With PBE, we obtain for tetragonal MnFePt6 (P4/mmm, no. 123) a volume of 15.0 Å³ per atom. Calculations on trigonal TiMo3CN3 (P3m1, no. 156) ((11-20) in-plane biaxial strain of -1.5%) with r²SCAN yield a volume of 9.9 Å³ per atom. With PET-MAD-S 1.6 (machine-learned potential), we obtain for trigonal YScBN3 (P3m1, no. 156) a volume of 10.5 Å³ per atom. With LDA, we obtain for trigonal SbGa2N3 (P3m1, no. 156) a volume of 12.8 Å³ per atom. Calculations on tetragonal HfZrO4 (P-4m2, no. 115) (-1.5% strain applied along the [001] axis) with PET-OMAD-S (machine-learned potential) yield a volume of 10.9 Å³ per atom. With PBEsol, we obtain for delta-HfN ((111) in-plane biaxial strain of +3.6%) a volume of 11.9 Å³ per atom. As measured, unstrained HfN (Fm-3m) has a volume of 11.53 Å³/atom (diffraction). With PBEsol, we obtain for orthorhombic AlBNAs (Pmm2, no. 25) a volume of 12.1 Å³ per atom. Calculations on hexagonal Ir5B4 (P63/mmc, no. 194) with PBEsol yield a volume of 11.0 Å³ per atom. With PET-OMat-S (machine-learned potential), we obtain for rhombohedral Hf3ZrCN3 (R3m, no. 160) (-1% strain applied along the [0001] axis) a volume of 12.0 Å³ per atom. With rigid-ion Morse (force field), we obtain for MgZn7O8 (Pm) (-0.8% uniaxial strain along [010]) a volume of 11.7 Å³ per atom. Calculations on In3GaSe4 (Cmmm) with PET-MAD-S 1.6 (machine-learned potential) yield a volume of 24.6 Å³ per atom. Calculations on tetragonal Rb3VF7 (P4/mbm, no. 127) with PBE+U yield a volume of 18.8 Å³ per atom.